Computed values

Compound, Space group, System, measured, Theory, Remark, Result
ilmenite-type MgGeO3, R-3, +1.5% biaxial strain in the (10-10) plane, -, OFR2, -, ΔE vs. the undeformed cell 4.237 meV per atom; ⟨σ_∥⟩ (tension positive) 4.881 GPa
Zn4SSe3, Cm, -1% biaxial strain in the (001) plane, -, DFT (PBEsol), without LO-TO splitting, highest Γ-point phonon frequency 308 cm^-1
tetragonal Zr2PdSi2, P4/mbm, -, -, rSCAN, -, DOS within ~0.2 eV of E_F 0.374 states/eV per atom
orthorhombic indium antimony telluride, Immm, -, -, vdW-DF2, -, DOS within ~0.2 eV of E_F 0.411 states/eV per atom
tetragonal YAu2Si2, I4/mmm, -, -, hybrid DFT (HSE06), -, mean atomic volume 18 Å³/atom
monoclinic RbNa2Sc3Se6, Cm, -, -, TASK, -, calculated E_g (direct) 2.867 eV
cubic Ti3Mo5, Im-3m, -, -, DFT (PBEsol), -, DOS within ~0.2 eV of E_F 1.266 states/eV per atom; VRH shear modulus G 27.68 GPa; Young's modulus (Voigt–Reuss–Hill average) 79.54 GPa; second-order elastic constant C11 293.6 GPa; second-order elastic constant C12 167.8 GPa; second-order elastic constant C44 14.79 GPa
monoclinic Li2Ga2SeTe3, C2, -, -, revPBE0+SOC, -, calculated VBM–CBM gap 3.0 eV
orthorhombic Al4AsSb3, Pmm2, on the lattice of Ga4AsSb3, -, hybrid DFT (HSE06), -, calculated E_g (direct) 1.483 eV
SrCa5O6, C2/m, -, -, DFT (r2SCAN), -, average nearest-neighbor distance at the 6-coordinate O site 2.431 angstrom
monoclinic Ca2Zr3O8, C2/m, -, -, mBEEF, -, mean atomic volume 15 Å³/atom
monoclinic Mg2AgZn2Hg, C2/m, -, -, WC, -, mean atomic volume 18 Å³/atom
cubic Ba3SnTe4, Pm-3m, -, -, PET-OMAD-S (machine-learned potential), -, ΔE_f -1.3 eV per atom
monoclinic Cu2GeSeTe2, Cm, -, -, hybrid DFT (HSE06), -, calculated VBM–CBM gap 0.0 eV
PdAl2, P-62m, -, -, MACE-MPA-0 (machine-learned potential), -, mean atomic volume 15 Å³/atom
monoclinic Ag4AuSn, C2, -, -, DFT (PBEsol), -, ΔE_f -0.1 eV per atom
monoclinic CsKPdO2, C2/m, on the lattice of KRbPdO2, -, DFT (r2SCAN), without LO-TO splitting, highest Γ-point phonon frequency 536 cm^-1
tetragonal Sr3In, P4/mmm, -, -, PET-OMAD-S (machine-learned potential), without LO-TO splitting, highest Γ-point phonon frequency 102 cm^-1
orthorhombic LuZnAl, Imma, -, -, r²SCAN+SOC, -, mean atomic volume 18 Å³/atom
hexagonal HfAgIn, P63/mmc, on the lattice of HfPdIn, -, hybrid DFT (HSE06), -, DOS within ~0.2 eV of E_F 0.457 states/eV per atom
orthorhombic B4AlSb3As2, Imm2, -, -, SevenNet-0 (machine-learned potential), -, mean atomic volume 18 Å³/atom
orthorhombic Li2GeSSe2, Cmc21, -, -, DFT (PBEsol), -, frequency of the lowest Γ-point optical mode (negative values denote imaginary frequencies) 49.01 cm^-1
monoclinic ScAl, P21/m, -, -, hybrid DFT (HSE06), -, calculated VBM–CBM gap 0.0 eV
trigonal ScGaAl2N4, P3m1, -, -, DFT (r2SCAN), -, frequency of the lowest Γ-point optical mode (negative values denote imaginary frequencies) 116.2 cm^-1; orientation-averaged phonon thermal conductivity at 300 K 73.13 W/(m·K); κ_L perpendicular to c at 300 K 93.12 W/(m·K); lattice thermal conductivity κ_L along c at 300 K 33.15 W/(m·K); isotropic average of the lattice thermal conductivity tensor at 300 K in the absence of isotopic disorder 74.77 W/(m·K)
cubic Al4SbAs3, P-43m, -, -, DFT (PBEsol), -, Vickers hardness H_V from an empirical formula 5.459 GPa; polycrystalline longitudinal sound velocity 5.439 km/s; isotropic aggregate V_S 3.054 km/s; elastic-constant Debye temperature T_D 349.2 K
tetragonal cadmium silicon diphosphide, I-42d, "+2% biaxial strain in the (100) plane, other dimensions held", -, DFT (LDA), -, ΔE vs. the undeformed cell 9.054 meV per atom; ⟨σ_∥⟩ (tension positive) 3.533 GPa
tetragonal Hf3MoN4, I4/mmm, -, -, HSE12s, -, calculated VBM–CBM gap 0.0 eV
tetragonal TaRhNi2, I4/mmm, -, -, hybrid DFT (HSE06), "doubtful: the average over energy may be far from the value at the Fermi level itself, and can even change the other way", DOS within ~0.2 eV of E_F 0.338 states/eV per atom
anti-ReO3 tricopper nitride, -, +3% uniaxial strain along [111], "Cu3N (cubic anti-ReO3, Pm-3m): highest zone-centre phonon = 629.1 cm⁻¹ (film, FTIR reflectivity and transmissivity)", MACE-MPA-0 (machine-learned potential), without LO-TO splitting, highest Γ-point phonon frequency 598 cm^-1
tetragonal LaAg4Si2, I4/mmm, -, -, PET-OMat-S (machine-learned potential), -, frequency of the lowest Γ-point optical mode (negative values denote imaginary frequencies) -50.46 cm^-1
triclinic MgCdZnS3, P1, on the lattice of MgCdZnSe3, -, hybrid DFT (HSE06), -, calculated VBM–CBM gap 2.7 eV
tetragonal Ta4Nb4NiPd3, I4mm, at 6 GPa, -, PET-OMAD-S (machine-learned potential), without LO-TO splitting, highest Γ-point phonon frequency 234 cm^-1